First-principles data

GeTe$_2$(001) surface [C2/c], thickness t = 20.1 Å
functional: HSE06
calculated energy band gap: 0.82 eV
lab value: GeTe2 (phase not stated): optical gap = 0.84 eV (film, annealed at 60 °C, partly crystallised, Tauc plot)

HfP2O6F2 [P-3m1]
functional: rev-vdW-DF2
calculated energy band gap: 4.81 eV

GdCr$_2$Si$_2$(100) surface [I4/mmm], thickness t = 7.6 Å
functional: r2SCAN
calculated energy band gap: 0.00 eV

Ba$_4$As$_2$O(100) surface [I4mm], thickness t = 12.6 Å
functional: HSE06
calculated energy band gap: 0.28 eV

WTi$_2$SiC$_4$ [Pm]
functional: HSE06
calculated energy band gap: 0.00 eV

Cu$_2$Sb$_2$S$_5$ [C2/m], two-dimensional structure, 1L
functional: HSE06+D3(BJ)
calculated energy band gap: 0.00 eV

Cr$_5$Al(010) surface [Cmmm], thickness t = 12.1 Å
functional: r2SCAN
remark: doubtful
calculated energy band gap: 0.00 eV

HfZrGa$_2$(110) surface [I4$_1$md], thickness t = 8.1 Å
functional: HSE06
calculated energy band gap: 0.00 eV

TiAu$_2$Cu [P4/mmm]
functional: r2SCAN
calculated energy band gap: 0.00 eV

AgO [C2/c]
functional: HSE06
remark: doubtful
calculated energy band gap: 0.76 eV
lab value: AgO (P21/c): band gap = 1.1 eV (upper end of a quoted experimental range)

HfZrS$_2$Te$_2$ [Cm], two-dimensional structure, 1L
functional: HISS
calculated energy band gap: 0.70 eV

MnSn [P6/mmm], (10-10) surface, 7.7 Å film
functional: HSE06
calculated energy band gap: 0.00 eV

Y2ScRh3, (010) film, about 14 Å thick ({110} on the underlying cubic axes)
functional: HSE06
calculated energy band gap: 0.00 eV

InGaS$_2$(010) surface [P2$_1$/m], thickness t = 9.2 Å
functional: GW (G0W0@PBEsol)
calculated energy band gap: 2.63 eV

In$_3$Ga$_4$Ge$_2$(10$\bar{1}$0) surface [P$\bar{6}$2m], thickness t = 6.3 Å
functional: SG4
calculated energy band gap: 0.00 eV

Ru$_2$CoNiGe$_4$(010) surface [Cm], thickness t = 5.6 Å
functional: HSE06
calculated energy band gap: 0.00 eV

PdPS(001) surface [P2$_1$3], thickness t = 8.7 Å
functional: PBEsol
calculated energy band gap: 0.00 eV
lab value: bulk PdPS (Pbcn): optical gap = 1.38 eV (single crystal, 298 K, optical transmission)

WAl, (001) film, about 11 Å thick
functional: HSE06
calculated energy band gap: 0.00 eV

Ta(001) surface [Im$\bar{3}$m], thickness t = 4.9 Å
functional: r2SCAN
calculated energy band gap: 0.00 eV
lab value: bulk Ta (Im-3m): band gap = 0 eV (a metal, no gap)

Cs$_3$PSeS$_2$ [Cm]
functional: HSE06
calculated energy band gap: 3.19 eV

orthorhombic TlO4Cl [Pnma], (010) surface, 8.6 Å film
functional: HSE06
calculated energy band gap: 5.93 eV

HgZnS2, (100) film, about 10 Å thick (on the ordered crystal's own axes), with Se for the outermost S
functional: LDA
calculated energy band gap: 1.15 eV

Ca$_2$Pd$_2$Bi(010) surface [C2/c], thickness t = 11.3 Å
functional: HSE06
calculated energy band gap: 0.00 eV

TiMnCoGe [F-43m]
functional: HSE03
calculated energy band gap: 1.00 eV